First-principles data

Task: estimate the GGA-PBE result for Co₂Ir in Immm, #71.
Answer: calculated band gap E_g 0.00 eV

In experiments on Mn5Si3 (P63/mcm), the band gap is 0 eV (metallic, no gap).
Q: What does MS2 give for hexagonal Mn₅Si₃ in P6₃/mcm, #193?
A: The calculated band gap E_g is 0.00 eV.

In the lab, Cu2MgSnS4 (I-4) shows a band gap of 1.55 eV (film, optical absorption).
Q: What does GGA-PBE give for Cu2MgSnS4 in I-4 (+3% biaxial strain in the (001) plane) (remark: doubtful: the gap is so narrow that the bands may be crossed or inverted)?
A: The calculated band gap E_g is 0.14 eV.

Task: estimate the GGA-PBEsol result for ZrHfCaSrO₆ in F-43m, #216.
Answer: calculated band gap E_g 3.45 eV

Task: estimate the HSEsol result for cubic perovskite lead titanium oxide.
Answer: calculated band gap E_g 2.65 eV

Experimentally, Ag2O (Pn-3m) has a band gap of 1.46 eV.
Task: estimate the HSEsol result for cuprite-type argentous oxide.
Answer: calculated band gap E_g 1.19 eV

Task: estimate the GGA-PBEsol result for AlRu₂Nb in Fm-3m, #225.
Answer: calculated band gap E_g 0.00 eV

In the lab, ZrSSe (alloy, P-3m1) shows a band gap of 1.32 eV (optical absorption).
Task: estimate the DFT-LDA result for ZrSSe in P3m1, #156.
Answer: calculated band gap E_g 0.32 eV

Task: estimate the GW (G₀W₀@PBE) result for SnSiC2 in R3m.
Answer: calculated band gap E_g 1.58 eV

Experimentally, CdTe (sphalerite, F-43m) has a band gap of 1.5 eV (at Γ).
Task: estimate the DFT-LDA result for cinnabar-phase cadmium(II) telluride.
Answer: calculated band gap E_g 0.00 eV

Task: estimate the GGA-PBEsol result for Pt₂Si₃ in P6₃/mmc, #194 (+1.6% isotropic strain within the (0001) plane).
Answer: calculated band gap E_g 0.00 eV

Q: What does rev-vdW-DF2 give for Co₂Ru₂TiTa in Imm2, #44 (-4.5% equibiaxial strain in (010), other strain components zero)?
A: The calculated band gap E_g is 0.00 eV.

Task: estimate the HSE06@PBE result for ordered Ba₀.₅Sr₀.₅F₂ in Pmn2₁, #31.
Answer: calculated band gap E_g 8.92 eV

As measured, unstrained NbLa3O7 (phase not stated) has a band gap of 3.9 eV (powder).
Task: estimate the DFT-LDA result for NbLa₃O₇ in Cmcm, #63 (+2.4% uniaxial deformation along [100]).
Answer: calculated band gap E_g 2.84 eV

Experiment gives CdS (F-43m) a band gap of 2.53 eV (zincblende, 0 K, direct).
Task: estimate the TPSS result for zinc blende cadmium(II) sulfide in F-43m, #216.
Answer: calculated band gap E_g 1.32 eV

Task: estimate the GGA-PBE result for TaScH₂ in Pmmm, #47 (+1.5% equibiaxial strain in (001), other strain components zero).
Answer: calculated band gap E_g 0.00 eV